First-principles data

formula & space group & case & method & result & lab value \\
\hline
K2MnF4 & I4/mmm & (001) surface, 13.1 Å film & GGA-PBEsol & largest spin moment on one atom 4.107 μB & - \\
chalcopyrite MgSiP₂ & I4̄2d, tetragonal & - & MACE-MPA-0 (machine-learned potential) & volume 21.2 Å³/atom & volume = 20.65 Å³/atom (diffraction) \\
orthorhombic FeSe₂(100) surface & - & 11.8 Å thick layer & WC & theoretical band gap 0.00 eV & bulk FeSe2 (Pnnm): band gap = 0.9 eV \\
LiCuHBr & R3m & (11-20) surface, 7.5 Å film & HSE03 & electron affinity 2.36 eV & - \\